Cs2Mg2SnTe4 (C2/m)
functional: PET-OMAD-S (machine-learned potential)
remark: without LO-TO splitting
maximum zone-center phonon frequency (no LO-TO splitting): 282 cm⁻¹

hexagonal diamond silicon (P6$_3$/mmc, no. 194), +0.75% biaxial strain in the (0001) plane
functional: EDIP (force field)
remark: without LO-TO splitting
maximum zone-center phonon frequency (no LO-TO splitting): 625 cm⁻¹
measured: unstrained Si (4-layer polytype, P63/mmc): highest zone-centre phonon = 516 cm⁻¹ (powder, Raman at room temperature)

MgIr2Sn2 (P-3m1), -0.75% biaxial strain in the (11-20) plane
functional: r2SCAN meta-GGA
remark: without LO-TO splitting
maximum zone-center phonon frequency (no LO-TO splitting): 306 cm⁻¹

ordered In$_{0.25}$Al$_{0.75}$P (P3m1, no. 156), +6.75% shear strain between [0001] and [1-100]
functional: DFT (PBEsol)
remark: without LO-TO splitting
maximum zone-center phonon frequency (no LO-TO splitting): 449 cm⁻¹

CuIrHf (Cmcm, no. 63)
functional: HSE06 hybrid DFT
remark: without LO-TO splitting
maximum zone-center phonon frequency (no LO-TO splitting): 232 cm⁻¹

GaAuY (P6$_3$mc, no. 186), on the lattice of YAuSi
functional: DFT (PBEsol)
remark: without LO-TO splitting
maximum zone-center phonon frequency (no LO-TO splitting): 229 cm⁻¹

In$_3$N$_2$ (R-3m, no. 166)
functional: HSE06+D3(BJ)
remark: without LO-TO splitting
maximum zone-center phonon frequency (no LO-TO splitting): 501 cm⁻¹

CdPb$_3$Se$_4$ (C2/m, no. 12)
functional: GFN1-xTB (tight binding)
remark: without LO-TO splitting
maximum zone-center phonon frequency (no LO-TO splitting): 177 cm⁻¹

MoNaCl$_6$ (R-3, no. 148), +3% uniaxial strain along [0001]
functional: DFT (PBEsol)
remark: without LO-TO splitting
maximum zone-center phonon frequency (no LO-TO splitting): 359 cm⁻¹

Hf$_3$S$_3$SeTe$_2$ (P31m, no. 157), +2.25% shear strain between [11-20] and [0001]
functional: r²SCAN+D3(BJ)
remark: without LO-TO splitting
maximum zone-center phonon frequency (no LO-TO splitting): 291 cm⁻¹

CuLa$_2$PS$_5$ (Ima2, no. 46)
functional: r2SCAN meta-GGA
remark: without LO-TO splitting
maximum zone-center phonon frequency (no LO-TO splitting): 477 cm⁻¹

BN (F-43m), +2% uniaxial strain along [001]
functional: DFT (PBEsol)
remark: without LO-TO splitting
maximum zone-center phonon frequency (no LO-TO splitting): 1035 cm⁻¹
measured: unstrained BN (zinc blende (cubic), F-43m): highest zone-centre phonon = 1056 cm⁻¹ (Raman scattering)

Ga4AlSbAs4 (R3m)
functional: GFN1-xTB (tight binding)
remark: without LO-TO splitting
maximum zone-center phonon frequency (no LO-TO splitting): 321 cm⁻¹

SnGaAlMgAs$_4$ (I-4, no. 82), at 2 GPa
functional: MACE-MPA-0 (machine-learned potential)
remark: without LO-TO splitting
maximum zone-center phonon frequency (no LO-TO splitting): 336 cm⁻¹

MgCuAg$_2$ (Pmm2, no. 25)
functional: DFT (PBEsol)
remark: without LO-TO splitting
maximum zone-center phonon frequency (no LO-TO splitting): 262 cm⁻¹

Al$_2$GaLu$_2$N$_5$ (I-4m2, no. 119)
functional: DFT (PBEsol)
remark: without LO-TO splitting
maximum zone-center phonon frequency (no LO-TO splitting): 702 cm⁻¹

Pt$_2$Nb (P6/mmm, no. 191), at 12 GPa
functional: PET-OMAD-S (machine-learned potential)
remark: without LO-TO splitting
maximum zone-center phonon frequency (no LO-TO splitting): 215 cm⁻¹

PbTlTeBr (R3m, no. 160)
functional: PET-OMAD-S (machine-learned potential)
remark: without LO-TO splitting
maximum zone-center phonon frequency (no LO-TO splitting): 117 cm⁻¹

In$_7$N$_2$P$_5$ (R3m, no. 160)
functional: r2SCAN meta-GGA
remark: without LO-TO splitting
maximum zone-center phonon frequency (no LO-TO splitting): 530 cm⁻¹

Al$_3$GaN$_3$As (P3m1, no. 156)
functional: r²SCAN+rVV10
remark: without LO-TO splitting
maximum zone-center phonon frequency (no LO-TO splitting): 813 cm⁻¹

CuPb2As3 (Cc), +1.5% biaxial strain in the (010) plane
functional: PET-MAD-S 1.6 (machine-learned potential)
remark: without LO-TO splitting
maximum zone-center phonon frequency (no LO-TO splitting): 232 cm⁻¹

AgCuSb (F-43m), -4.5% biaxial strain in the (001) plane
functional: PET-OMAD-S (machine-learned potential)
remark: without LO-TO splitting
maximum zone-center phonon frequency (no LO-TO splitting): 205 cm⁻¹

NH$_4$I (Imm2, no. 44)
functional: r2SCAN meta-GGA
remark: without LO-TO splitting
maximum zone-center phonon frequency (no LO-TO splitting): 3433 cm⁻¹

BiZn$_2$Ba$_2$SbF$_2$ (P4mm, no. 99)
functional: DFT (PBEsol)
remark: without LO-TO splitting
maximum zone-center phonon frequency (no LO-TO splitting): 230 cm⁻¹

MoRuV$_6$ (P4/mmm, no. 123)
functional: PET-OMAD-S (machine-learned potential)
remark: without LO-TO splitting
maximum zone-center phonon frequency (no LO-TO splitting): 307 cm⁻¹

Al$_4$NPAs$_2$ (Amm2, no. 38)
functional: PET-MAD-S 1.6 (machine-learned potential)
remark: without LO-TO splitting
maximum zone-center phonon frequency (no LO-TO splitting): 555 cm⁻¹

Sn$_3$InLa$_6$ (Pmm2, no. 25)
functional: r2SCAN meta-GGA
remark: doubtful: it relaxed to a cell whose proportions differ from the given one's by over 8%; without LO-TO splitting
maximum zone-center phonon frequency (no LO-TO splitting): 153 cm⁻¹

Ga$_2$PtRh$_3$ (P-3m1, no. 164), on the lattice of Rh3NiGa2
functional: r2SCAN meta-GGA
remark: without LO-TO splitting
maximum zone-center phonon frequency (no LO-TO splitting): 272 cm⁻¹

CoNiTe2O2 (P4mm), +2.4% biaxial strain in the (001) plane, other dimensions held
functional: r2SCAN meta-GGA
remark: doubtful; without LO-TO splitting
maximum zone-center phonon frequency (no LO-TO splitting): 499 cm⁻¹

orthorhombic ruthenium copper platinum oxide (Ru2CuPtO8) (Immm), -1% biaxial strain in the (100) plane
functional: DFT (PBEsol)
remark: without LO-TO splitting
maximum zone-center phonon frequency (no LO-TO splitting): 752 cm⁻¹

SnNbS$_2$Se$_2$ (P-6m2, no. 187), at 1.5 GPa
functional: r²SCAN+D3(BJ)
remark: without LO-TO splitting
maximum zone-center phonon frequency (no LO-TO splitting): 374 cm⁻¹

Y2BiO2 (I4/mmm)
functional: SevenNet-0 (machine-learned potential)
remark: without LO-TO splitting
maximum zone-center phonon frequency (no LO-TO splitting): 425 cm⁻¹